Computed values

[rev-vdW-DF2] rhombohedral CrCl3 (remark: doubtful): hole effective mass (harmonic mean over directions) = 2.844 m₀
[r2SCAN] B1 MgO (0 0 1) surface, 12.7 Å film: calculated Eg^dir = 4.261 eV [observed: bulk MgO (rock salt, Fm-3m): band gap 7.83 eV]
[PBE+D3(BJ)] monoclinic HfTaSe4 in C2/m: formation energy = -1.0 eV atom⁻¹
[r2SCAN] hexagonal BaBe3O4 in P-62c, F_O (5-fold site), 1 in 32: cell spin magnetic moment = 1 μB, max. atomic spin moment ms = 0.030 μB
[PBE] LiAgF2 in I-42d, Cd substituting for Li, 1 in 8: substitutional energy = 2.9 eV
[HSE06@PBE] wurtzite ZnSe in P63mc, (10-10) surface, 10.3 Å film: E_vac − E_VBM = 6.3 eV [observed: ZnSe (F-43m): ionisation energy 6.82 eV (vacuum-cleaved surface)]
[PBE] Sn2GeSi3N8 in Imm2, neutral F interstitial, 28-atom cell (remark: doubtful): cell spin magnetic moment = 0.286 μB, max. atomic spin moment ms = 0.025 μB
[PBE] CoPt, (110)-cut slab, about 11 Å thick, with Si for the outermost Pt: E_vac − EF = 4.3 eV
[RPBE] GeSi4C in P3m1, Al substituting for Ge, 1 in 4: mean density of states in a window of roughly ±0.4 eV centred on EF = 0.126 states/eV per atom
[HSE06@PBE] monoclinic MgSiO3 in C2/m, neutral V_O (next to 1 Mg and 2 Si), 30-atom cell: calculated largest gap near EF = 3.401 eV, calculated gap between the highest occupied and lowest unoccupied levels = 3.401 eV [observed: undoped MgSiO3 (enstatite, Pbca): band gap 8.8 eV (300 K, normal-incidence specular reflectance)]
[WC] cubic LuAu2In in Fm-3m, Cd_In, 1 in 8 (remark: doubtful: it includes the strain energy of another functional's geometry): substitutional energy = 0.1 eV
[PBEsol] B1 AlN (0 0 1) surface, 22.2 Å film: ⟨dNN⟩ = 2.017 Å, film thickness t from the outermost nuclear positions = 20.31 Å, shortest interatomic distance = 1.997 Å